First-principles data

Within GW (G₀W₀@r2SCAN), BiTeSeCl₄ (P1̄) is found to have a calculated energy band gap of 2.66 eV.
In the lab, KGdS2 (R-3m) shows a band gap of 3.76 eV (doped, band edge in photoluminescence excitation). The (11-20) surface of KGdS2 (R-3m) (8.1 Å film) was studied in HISS, where its calculated energy band gap equals 3.57 eV.